Pt2Pd2GeSi3 (Pm)
functional: r2SCAN meta-GGA
DOS within ~0.2 eV of EF: 0.267 states/eV per atom

MgCdSn2O6 (R3)
functional: DFT-LDA
remark: doubtful: it includes the strain energy of another functional's geometry
heat of formation: -2.05 eV atom⁻¹

CsYAg8 (C2/m)
functional: DFT (PBE)
DOS within ~0.2 eV of EF: 0.375 states/eV per atom

EuNi₂Ge₄ (#70)
functional: PBE+U
volume per atom: 20.4 Å3/atom

orthorhombic PbCl₂, +0.75% biaxial strain parallel to (010)
functional: PBE0@PBE
theoretical Eg: 5.52 eV
expt.: unstrained PbCl2 (orthorhombic, Pnma): band gap = 4.88 eV (298 K)

Na₂Co₂Nb₄O₁₃ (#12)
functional: PBE+U
total magnetic moment per atom: 0.29 μB per atom

InBP₂ (#160), -1.2% biaxial strain parallel to (0001)
functional: DFT (PBE)
theoretical Eg: 0.00 eV

CaNi₄O₇ (#15)
functional: PBE+U
heat of formation: -1.20 eV atom⁻¹

GaAlNSb (#25)
functional: r2SCAN meta-GGA
DOS within ~0.2 eV of EF: 0.291 states/eV per atom
average electron speed at the Fermi level: 8.105 10⁵ m/s

Rb₂Co₂As₂O₇ (#44)
functional: PBE+U
volume per atom: 19.6 Å3/atom

Cd₂ZnS₃ (#44)
functional: r2SCAN+rVV10
heat of formation: -0.89 eV atom⁻¹

zinc-blende MoN
functional: DFT (PBE)
theoretical Eg: 0.00 eV
expt.: MoN (P63mc): band gap = 0 eV (a metal, no gap)

Zr2N2O (I4/mmm)
functional: DFT (PBEsol)
remark: without LO-TO splitting
highest-frequency Γ mode without LO–TO splitting: 757 1/cm

MgO (#225)
functional: HSE06 hybrid DFT
theoretical Eg: 6.20 eV
expt.: band gap = 7.7 eV (direct, optical)

SnGeO4 (I41md), +3% biaxial strain in the (001) plane, other dimensions held
functional: DFT (PBEsol)
electron effective mass: 0.17 m0

Ag₃FBr₂ (#164)
functional: SevenNet-0 (machine-learned potential)
GH: 5.87 GPa
VRH Young's modulus: 16.90 GPa
stiffness matrix element C11: 59.98 GPa
stiffness matrix element C12: 47.90 GPa
stiffness matrix element C13: 43.36 GPa
stiffness matrix element C33: 47.54 GPa

KNbO3 (P4mm)
functional: r2SCAN meta-GGA
remark: without LO-TO splitting
highest-frequency Γ mode without LO–TO splitting: 618 1/cm
expt.: KNbO3 (orthorhombic perovskite, Amm2): highest zone-centre phonon = 600 cm⁻¹ (ceramic, 300 K, Raman)

GaAl₃N₄ (#6)
functional: r2SCAN+D3(BJ)
theoretical Eg: 4.22 eV
expt.: Al0.75Ga0.25N (alloy, wurtzite, P63mc): band gap = 5.25 eV (film, 300 K, deep-UV photoluminescence)

Hf2CO (R-3m)
functional: DFT-LDA
DOS within ~0.2 eV of EF: 0.265 states/eV per atom
average electron speed at the Fermi level: 6.825 10⁵ m/s

GeSi₇ (#146), -0.5% biaxial strain parallel to (0001)
functional: PET-OMAD-S (machine-learned potential)
strain energy: 0.370 meV per atom
average in-plane stress (tensile positive): -0.612 GPa

Hf2VSnSe8 (P-3m1)
functional: r2SCAN meta-GGA
DOS within ~0.4 eV of EF: 0.240 states/eV per atom
spin polarization near EF: 65.59 %
maximum site-projected spin moment: 1.473 μ_B

In5GaN6 (P31m), +2% uniaxial strain along [1-100]
functional: DFT-LDA
volume per atom: 14.5 Å3/atom

HfGeO₄ (#65), -1% biaxial strain parallel to (001)
functional: DFT-LDA
longest O–X distance (X = first-shell neighbor): 2.052 Å
strain perpendicular to the (001) plane: 0.685 %

Mn (#225)
functional: PBE+SOC
DOS within ~0.2 eV of EF: 1.470 states/eV per atom
average electron speed at the Fermi level: 3.931 10⁵ m/s
GH: 128.1 GPa
VRH Young's modulus: 334.7 GPa
stiffness matrix element C11: 390.6 GPa
stiffness matrix element C12: 237.6 GPa
expt.: Mn (I-43m): shear modulus = 76.5 GPa, Young's modulus = 201 GPa (293 K)

WMoS4 (Pm), +2.25% biaxial strain in the (001) plane, other dimensions held
functional: r2SCAN meta-GGA
electron effective mass: 0.54 m0

YCuOTe (#25)
functional: DFT (PBEsol)
bulk modulus K: 79 GPa

GaAl₂F₉ (#123), -1.5% [110] uniaxial strain
functional: vdW-DF-C09
theoretical smallest direct gap: 5.649 eV

Ga3InSb4 (Cm)
functional: DFT (PBE)
volume per atom: 31.6 Å3/atom

hexagonal WO3 (P6/mmm)
functional: DFT (PBE)
remark: doubtful
directionally averaged hole effective mass (harmonic mean): 1.927 m0

Li₂Ag₄Se₃ (#164)
functional: r2SCAN+D3(BJ)
remark: doubtful: it includes the strain energy of another functional's geometry
heat of formation: -0.34 eV atom⁻¹

ZrSSe (#156), +1.2% [112̄0] uniaxial strain
functional: PBE+D3(BJ)
theoretical Eg: 0.42 eV
expt.: unstrained ZrSSe (alloy, P-3m1): band gap = 1.32 eV (optical absorption)

Na₂YTe₂F (#65)
functional: MS2
remark: doubtful: it includes the strain energy of another functional's geometry
heat of formation: -1.72 eV atom⁻¹